Computed values

We ran GGA-PBE on Lu3BO6 (space group Cmc21) and found that its formation energy from the elements is -3.21 eV per atom.
We ran r²SCAN on monoclinic LiTaPd<sub>2</sub> (space group C2/m) (spin polarisation off) and found that its mass density is 10.78 g cm⁻³, its cohesive energy (E<sub>coh</sub>) is 4.71 eV per atom and its density of states at the Fermi level is 0.521 per eV per atom.
We ran r2SCAN+rVV10 on tetragonal CsMnS<sub>2</sub> (space group I-42d) and found that its mass density is 3.70 g cm⁻³, its energy above the lowest-energy combination of other phases is 106 meV/atom, its cohesive energy (E<sub>coh</sub>) is 3.72 eV per atom and its density of states at the Fermi level is 0.41 per eV per atom.
We ran r²SCAN on orthorhombic LaSb<sub>2</sub> (space group Cmce) and found that its modulus of rigidity is 27 GPa and its Young's modulus E is 69 GPa.
When tetragonal KMgP (space group P4/nmm) is calculated with HSE, the calculated electronic band gap is 2.58 eV.
We ran r²SCAN on monoclinic CuTaO<sub>3</sub> (space group C2/m) and found that its volume is 14.5 Å3/atom.
We ran r2SCAN+U on orthorhombic KFeO<sub>2</sub> (space group Pna2<sub>1</sub>) and found that its volume is 16.1 Å3/atom. As measured, KFeO2 (Pbca) has a volume of 15.55 Å³/atom (diffraction).
We ran r²SCAN on tetragonal Sr<sub>2</sub>MgMn<sub>2</sub>Bi<sub>2</sub>O<sub>2</sub> (space group I4/mmm) and found that its volume is 20.7 Å3/atom.
We ran r²SCAN on tetragonal GdMgSn (space group I4/mmm) and found that its largest atomic magnetic moment is 7.21 μ_B, its saturation magnetization is 0.00 T, its Fermi-level spin polarization magnitude is 0.0 % and its energy gain of the FM state over the most stable alternative spin configuration is -25 meV per magnetic atom.
When Sc3Co2Sn (space group P-4m2) is calculated with r²SCAN, the mass density is 5.34 g cm⁻³, the energy above the lowest-energy combination of other phases is 393 meV/atom, the cohesive energy (E<sub>coh</sub>) is 4.23 eV per atom and the density of states at the Fermi level is 0.95 per eV per atom.
We ran r²SCAN on monoclinic Cs<sub>3</sub>SbS<sub>2</sub>F<sub>4</sub> (space group C2) and found that its mass density is 4.10 g cm⁻³, its energy above the lowest-energy combination of other phases is 24 meV/atom and its cohesive energy (E<sub>coh</sub>) is 3.58 eV per atom.
We ran r²SCAN on orthorhombic Ca<sub>2</sub>Pd<sub>2</sub>Ge (space group Fdd2) and found that its mass density is 5.67 g cm⁻³, its energy above the lowest-energy combination of other phases is -17 meV/atom, its cohesive energy (E<sub>coh</sub>) is 4.07 eV per atom and its density of states at the Fermi level is 0.23 per eV per atom.
When monoclinic Sr<sub>2</sub>CaAs<sub>2</sub> (space group P2<sub>1</sub>/m) is calculated with r²SCAN, the magnetic moment is 0.00 μB/atom.
When tetragonal GdFe<sub>2</sub>Ge<sub>2</sub> (space group I4/mmm) is calculated with r²SCAN, the formation energy from the elements is -0.45 eV per atom.
We ran r2SCAN+rVV10 on tetragonal NaCdAuO<sub>2</sub> (space group I4mm) and found that its magnetic moment is 0.00 μB/atom.
We ran HSE06 with spin-orbit coupling on half-Heusler LaPdBi and found that its minimum direct gap minus fundamental gap from HSE06 with spin-orbit coupling is 0.47 eV and its SOC-induced band gap narrowing (HSE06) is 0.24 eV.
We ran GGA-PBE on ZrF3 (space group Pm-3m) and found that its magnetic moment is 0.25 μB/atom.
We ran r²SCAN on hexagonal KCoO<sub>3</sub> (space group P6<sub>3</sub>/mmc) and found that its volume is 13.4 Å3/atom.
We ran r2SCAN+U+rVV10 on cubic Cs<sub>2</sub>MnI<sub>6</sub> (space group Fm-3m) and found that its mass density is 4.96 g cm⁻³, its energy above the lowest-energy combination of other phases is 72 meV/atom and its density of states at the Fermi level is 0.55 per eV per atom.
We ran r2SCAN+rVV10 on tetragonal BaCo<sub>2</sub>Sb<sub>2</sub> (space group I4/mmm) and found that its mass density is 7.36 g cm⁻³, its energy above the lowest-energy combination of other phases is 180 meV/atom, its cohesive energy (E<sub>coh</sub>) is 3.93 eV per atom and its density of states at the Fermi level is 0.50 per eV per atom.
When trigonal Ta<sub>2</sub>N<sub>3</sub> (space group P-3m1) is calculated with r2SCAN+rVV10, the volume is 11.8 Å3/atom.
When orthorhombic MnV<sub>2</sub>O<sub>7</sub> (space group Cmmm) is calculated with r2SCAN+U, the largest atomic magnetic moment is 2.28 μ_B, the saturation magnetization is 0.00 T and the energy gain of the FM state over the most stable alternative spin configuration is -61 meV per magnetic atom.
We ran r²SCAN on Rb3Fe4(PO4)4 (space group P1) and found that its mass density is 3.28 g cm⁻³, its energy above the lowest-energy combination of other phases is 41 meV/atom, its cohesive energy (E<sub>coh</sub>) is 5.11 eV per atom and its density of states at the Fermi level is 0.55 per eV per atom.
When delafossite-type CuTaN<sub>2</sub> is calculated with r2SCAN+D4, the volume is 12.3 Å3/atom. In the lab, it shows a volume of 12.38 Å³/atom (293 K, diffraction).